DFT results

Formula  Symmetry  Case  experiment  Theory  Remark  Theoretical band gap [eV]
Rb2NaSbO4  I-4  cell parameters taken from K2NaSbO4  -  HSE06  doubtful: it relaxed to a cell whose proportions differ from the given one's by over 8%  4.57
copper indium scandium oxide (CuIn4ScO8)  F-43m  -  -  BEEF-vdW  -  0.00
strontium zirconium titanium oxide (Sr2ZrTiO6)  P4/mmm  cell parameters taken from Ca2ZrTiO6  -  DD-r²SCANH  -  3.94
TiPtSe4  P2/m  -  -  rev-vdW-DF2  -  0.00
β-KrF2  P42/mnm  at 3 GPa  -  mTASK  -  4.26
C2H12Ga2N2  P2_1/c  pressurized to 2 GPa  -  HSE06+D3(BJ)  -  5.87
calcium copper oxide (CaCuO2)  P2_1/m  pressurized to 2 GPa  CaCuO2 (P4/mmm) at ambient pressure: band gap = 1.5 eV  HSE06  -  0.00
Ta2CSeTe  P3m1  -  -  HSE06+D3(BJ)  -  0.00
iron gallium oxide (FeGaO4)  I4_1md  under biaxial strain of -1.6% in the (001) plane  -  HSE12s  -  0.23
yttrium manganese carbide (YMnC2)  Cmcm  udud magnetic order  -  HSEsol  -  0.00
beryllium cadmium telluride (Be2CdTe3)  I4/mmm  -  -  HSE06  -  0.00
HfZn7  Fm-3m  -  -  HSE06  -  0.00
copper niobium oxide (CuNbO3)  C2/m  +1.5% uniaxial deformation along [001]  unstrained CuNbO3 (C2/m): band gap = 2.0 eV  B3LYP  -  2.67
intermetallic Mo7RhNi2  P3m1  cell parameters taken from Ru7RhNi2  -  v2-sregTM  -  0.00
sodium praseodymium ruthenium hydride (NaPrRuH6)  P4_2/mmc  -  -  HSE06  doubtful  3.36
MoO3  Cmcm  +0.5% uniaxial strain along [010]  unstrained MoO3 (orthorhombic layered, Pnma): band gap = 3.0 eV  HSE06  -  1.10